Computed values

We ran LDA on an isolated sheet of Hf3 S4 Se1 Te1 (remark: doubtful) and found that its ionization energy is 5.98 eV.
We ran PET-OMat-S (machine-learned potential) on Al3 As4 B1 Ga4 N4 (P3m1) and found that its K0 is 95 GPa.
When Nb(110) (18.7 Å thick film) is calculated with GGA-PBEsol, the vacuum work function is 4.60 eV. In experiments on it, the work function is 4.96 eV (single crystal, (110) face, Kelvin probe force spectroscopy).
When B1 Ga1 Sb2 (P3m1) is calculated with GGA-PBEsol, the density of electronic states g(E) within roughly 0.2 eV on either side of the Fermi level is 0.104 states/eV per atom.
When Ga(Cd)⁰ in Cd2 Ga3 In1 O8 (R-3m) (28-atom supercell, referenced to the pure elements) is calculated with r²SCAN (remark: doubtful: it includes the strain energy of another functional's geometry), the energy of formation is -0.04 eV.
We ran GGA-PBEsol on Si4 Ta1 Ti1(100) (C2/m) (13.6 Å thick film) and found that its vacuum work function is 4.39 eV.
We ran LDA on the (010) surface of CdZnO2 (Cm) (5.1 Å film) and found that its ionization energy is 6.07 eV.
We ran GGA-PBE on Li(Mn)⁰ in Cl4 Li2 Mn1 (Fmmm) (supercell of 28 atoms) and found that its calculated largest gap near EF is 1.692 eV and its calculated energy gap between occupied and unoccupied states is 0.000 eV.
When Al1 Ga1 O3(0001) (R-3) (8.9 Å thick film) is calculated with PBE0@PBE, the calculated Eg is 6.02 eV. In experiments on Al1 Ga1 O3 (alloy, R-3c), the band gap is 6.45 eV (film, XPS energy-loss onset).
We ran GGA-PBE on Heusler LiPd₂Ga and found that its density of electronic states g(E) within roughly 0.2 eV on either side of the Fermi level is 0.436 states/eV per atom and its Fermi-surface average of vF is 6.378 10⁵ m/s.
We ran r²SCAN+D3(BJ) on ordered BiI₀.₇₅Br₀.₂₅ (Cm) and found that its enthalpy of formation is -0.55 eV per atom.
We ran GGA-PBE on Hg5 S1 Se2 Te2(11-20) (R3m) (8.8 Å thick film) and found that its calculated minimum direct band gap is 0.791 eV.
We ran revPBE+D3(BJ) on the (001) surface of rock-salt InN (Fm-3m) (11.6 Å film) (remark: doubtful) and found that its density of electronic states g(E) within roughly 0.2 eV on either side of the Fermi level is 0.065 states/eV per atom.
We ran GGA-PBEsol on a (001) surface slab of Cu1 O4 Sr2 (slab thickness of about 12 Å, indexed in the ordered cell, Sr atoms nearest the surface replaced with Pb) (remark: doubtful) and found that its density of electronic states g(E) within roughly 0.2 eV on either side of the Fermi level is 0.341 states/eV per atom.
When Ga2 N1 P1(100) (Pmn2₁) (3.5 Å thick film) is calculated with PW91, the electron affinity is 2.75 eV.
When In(Al) (next to 6 Al, 2 Cu and 4 W) in Al5 Cu1 W2 (P4/mmm) (1-in-20 replacement) is calculated with GGA-PBE, the density of electronic states g(E) within roughly 0.4 eV on either side of the Fermi level is 0.165 states/eV per atom.
When ilmenite-type MnGeO₃ (R-3) is calculated with SCAN, the calculated largest gap near EF is 1.626 eV and the calculated energy gap between occupied and unoccupied states is 1.626 eV.
When Al1 B2 N3(100) (Imm2) (4.1 Å thick film) is calculated with LDA, the calculated Eg is 1.12 eV.
We ran GGA-PBEsol on C2 Nb1 Si1(11-20) (P3m1) (4.8 Å thick film) and found that its vacuum work function is 4.32 eV.
We ran TPSS on a (100) film of ZrO2 (about 10 Å thick, with Se for the outermost O) and found that its electron affinity is 4.98 eV.
We ran PBE+D3(BJ) on Br3 Zr1 (P6₃/mcm) and found that its unit cell dimension a is 6.727 Å and its c-axis length is 6.184 Å. Experimentally, Br3 Zr1 (P63/mcm) has a = 6.75, c = 6.31 Å (hexagonal, X-ray powder diffraction).
We ran HSE on an isolated sheet of Bi6 S1 Se2 Te6 (remark: doubtful: it includes the strain energy of another functional's geometry) and found that its mixing energy relative to isostructural Bi₂Te₂Se and Bi₂Te₂S sheets is 2.468 meV/atom.
When the (10-10) surface of wurtzite InAs (P63mc) (14.9 Å film) is calculated with r²SCAN, the ionization energy is 5.08 eV. As measured, InAs (F-43m) has an ionisation energy of 5.3 eV (photoemission threshold).
When Bi1 In1(100) (P4/nmm) (14.7 Å thick film) is calculated with GGA-PBE, the vacuum work function is 4.04 eV.
We ran GGA-PBEsol on the (111) surface of cubic SrF2 (Fm-3m) (16.6 Å film) and found that its calculated Eg is 6.52 eV.
When C1 Si7 (Amm2) is calculated with GGA-PBEsol, the density of electronic states g(E) within roughly 0.4 eV on either side of the Fermi level is 0.135 states/eV per atom.
We ran HSE06@PBE on B3 BeTe(110) (17.8 Å thick film) and found that its calculated Eg is 2.23 eV. As measured, bulk BeTe (zincblende, F-43m) has a band gap of 2.7 eV.
When Al1 Au1 La1 Mg1(110) (F-43m) (12.7 Å thick film) is calculated with PET-OMat-S (machine-learned potential), the surface energy per unit area is 0.70 J/m².
We ran AM05 on Cu1 S3 Ta1(001) (Pnma) (5.8 Å thick film) and found that its electron affinity is 5.00 eV.
We ran HSE06@PBE on the (100) surface of Cd2SSe (Pmn21) (6.3 Å film) and found that its electron affinity is 3.94 eV.
When As1 Sc1 Se2 Te1 (R3m) is calculated with PET-OMat-S+D3(BJ) (machine-learned potential), the average volume per atom is 24.0 A^3/atom.
When Nb5Te2S2 (C2/m) is calculated with GGA-PBEsol, the D_calc is 7.806 g/cm³, the average nearest-neighbour interatomic distance is 2.568 Å, the unit cell dimension a is 13.62 Å, the b lattice parameter is 3.434 Å, the c-axis length is 9.463 Å and the angle β between the conventional lattice vectors a and c is 131.1 deg.